compound & symmetry & case & functional & computed VBM–CBM gap [eV] & lab value \\
\hline
Hf$_{5}$Al & P$\bar{6}$2m & - & OFR2 & 0.0 & - \\
BaCrO$_{4}$ (barium chromate) & I4$_{1}$/a & -0.5% uniaxial deformation along [100] & r²SCAN & 2.7 & unstrained BaCrO4 (Pnma): band gap 2.63 eV (powder, UV-visible diffuse reflectance) \\